DFT results

Within HSE12s, Cs2Hg3Sn2S8 [P-1] is found to have a cell volume per atom of 32 A^3/atom.

Within PET-OMAD-S (machine-learned potential), bromellite (beryllium oxide) is found to have a cell volume per atom of 7 A^3/atom. Experimentally, it has a volume of 6.90 Å³/atom (diffraction).